Simulation summary

At the LAK level, Lu5N3O3 [Pmm2] shows a calculated electronic band gap of 2.62 eV.

According to MACE-MPA-0 (machine-learned potential), PtRu5Al6 [Cmmm] has a lowest ω_opt(Γ) (< 0 if imaginary) of 110.5 cm⁻¹.

According to GGA-PBEsol, V2Rh2In [I4/mmm] has an E_f of -0.37 eV atom⁻¹.

At the HSE level, CoCuAs [F-43m] (remark: doubtful: it includes the strain energy of another functional's geometry) shows an E_f of 0.29 eV atom⁻¹.

At the PET-OMAD-S (machine-learned potential) level, Nb3WSe6 [R3] (remark: doubtful: it relaxed to a cell whose proportions differ from the given one's by over 8%) shows an isotropic shear modulus μ (Hill approximation) of 62.67 GPa, a Young's modulus (Voigt–Reuss–Hill average) of 159.0 GPa, a C11 of 154.3 GPa, a C12 of 68.80 GPa, a C13 of 97.40 GPa and a C33 of 230.2 GPa.

According to GGA-PBEsol, Co2PtAl3 [P3m1] has a DOS within ~0.2 eV of EF of 0.787 states/eV per atom, an electron spin polarization in an energy window around EF of -45.97 %, a maximum local spin moment of 1.810 Bohr magnetons, an E_MCA (positive: easy axis, negative: easy plane) of 0.050 meV per atom, a magnetocrystalline anisotropy energy per unit volume (positive values favor an easy axis) of 0.591 MJ/m³ and an orbital contribution to the magnetic moment of the most magnetic element of 0.094 Bohr magnetons.

According to r²SCAN, Pt5NiZn4 [P4/mmm] has an E_f of -0.48 eV atom⁻¹.

According to r²SCAN, In5BAs6 [Pm] has an E_f of -0.19 eV atom⁻¹.

At the PBEsol+D3(BJ) level, In4NP3 [Pmm2] shows a calculated electronic band gap of 0.00 eV.

At the SG4 level, Ti3Ga4 [Immm] shows an E_f of -0.47 eV atom⁻¹.

At the HISS level, Sc3CoAg2 [Cmmm] (+1.2% biaxial strain in the (001) plane) shows a cell volume per atom of 18.6 Å³/atom.

At the r²SCAN level, Mg6S3SeTe2 [Cm] (remark: doubtful: it includes the strain energy of another functional's geometry) shows an E_f of -1.38 eV atom⁻¹.

According to PET-OMat-S (machine-learned potential), PdIr3Ge2 [P-6m2] has a lowest ω_opt(Γ) (< 0 if imaginary) of -56.09 cm⁻¹.

According to LDA, Hf4TiNbN6 [P3m1] (shear strain of +5.4% between the [0001] and [1-100] directions) has a DOS within ~0.4 eV of EF of 0.341 states/eV per atom, a strain energy of 23.46 meV per atom and a shear stress σs of 13.09 GPa.

At the AM05 level, YMnTiSn2 [I-4m2] (remark: doubtful) shows a DOS within ~0.2 eV of EF of 0.670 states/eV per atom, an electron spin polarization in an energy window around EF of -10.05 % and a maximum local spin moment of 2.663 Bohr magnetons.

At the SevenNet-0+D3(BJ) (machine-learned potential) level, VAsO5 [P4/nmm] (remark: without LO-TO splitting) shows a top zone-centre optical mode of 1000 cm⁻¹.

At the GGA-PBEsol level, MoTiCSi [R3m] (external pressure of 3 GPa) shows a DOS within ~0.2 eV of EF of 0.789 states/eV per atom and a mean Fermi speed of 3.535 10⁵ m/s.

At the r²SCAN level, lead thiosilicate (Pb2SiS4) [P21/m] shows a cell volume per atom of 24.9 Å³/atom. In experiments on Pb2SiS4 (P21/c), the volume is 24.43 Å³/atom (diffraction).

At the r²SCAN+rVV10 level, MgIrSn2 [Cmcm] (remark: doubtful: it includes the strain energy of another functional's geometry) shows an E_f of -0.38 eV atom⁻¹.

According to SevenNet-0 (machine-learned potential), FeCo2Pt5 [Cmmm] has a cell volume per atom of 14.1 Å³/atom.

According to r²SCAN, Ru2Co3Pd2 [C2/m] (in the unit cell of Fe2Co3Pd2) has a net magnetic moment μ of 0.94 μB per atom.

According to SevenNet-l3i5+D3(BJ) (machine-learned potential), ordered GaTe0.25Se0.5S0.25 [P3m1] has a cell volume per atom of 25.4 Å³/atom.

According to r²SCAN, YCoGa5 [P4/mmm] has a theoretical density of 6.957 g/cc, a mean distance to the closest neighbouring atom of 2.594 Å, a unit-cell parameter a of 4.186 Å, a length of lattice vector c of 6.761 Å and an average Y-site bond length (14 nearest neighbors) of 3.027 Å. Experimentally, it has a = 4.213, c = 6.793 Å (HoCoGa5-type tetragonal, single crystal, 296 K, single-crystal X-ray diffraction).

At the r²SCAN level, Ni2CuIn2 [P-3m1] (-3% (0001) biaxial strain) shows a DOS within ~0.2 eV of EF of 0.554 states/eV per atom, a strain energy of 19.08 meV per atom and a mean biaxial stress (tension positive) of -6.073 GPa.

According to r²SCAN, FeCoNi3 [R3m] has a cell volume per atom of 10.8 Å³/atom.

According to r²SCAN, NiPd2CuSn4 [C2/m] (+2.4% uniaxial strain along [001]) has a unit-cell parameter a of 12.82 Å, a cell parameter along the b axis of 3.980 Å, a length of lattice vector c of 7.204 Å, a theoretical density of 8.844 g/cc, a mean distance to the closest neighbouring atom of 2.605 Å and a shortest Pd–neighbor distance in the first coordination shell of 2.596 Å.

According to GGA-PBEsol, FeCoB2 [Imma] has an E_f of -0.44 eV atom⁻¹.

At the AM05 level, Co2PtNi3 [P3m1] shows a net magnetic moment μ of 0.95 μB per atom.

At the CHGNet 0.3.0 (machine-learned potential) level, Ca6TaSO7 [F-43m] shows an isotropic shear modulus μ (Hill approximation) of 27.17 GPa, a Young's modulus (Voigt–Reuss–Hill average) of 72.25 GPa, a C11 of 121.2 GPa, a C12 of 45.32 GPa, a C44 of 21.66 GPa and a Poisson's ratio (Voigt–Reuss–Hill average) of 0.330.

According to vdW-DF3-opt2, diphosphorus triselenide (P2Se3) [P-3m1] has a C33 of 47.70 GPa, a C44 of 9.09 GPa and a Poisson's ratio (Voigt–Reuss–Hill average) of 0.277.

According to PBEsol+DMFT, Mg2VTaN4 [P2/m] has a maximum long-time d-shell magnetic moment in the paramagnetic phase of 1.206 Bohr magnetons, a largest instantaneous d-shell magnetic moment of 1.960 Bohr magnetons and a quasiparticle mass enhancement 1/Z of 2.673.

According to OFR2, ordered PbSnS1.5Te0.5 [Cm] (remark: doubtful: the gap is so narrow that the bands may be inverted) has an electron effective mass m* of 0.34 m_0.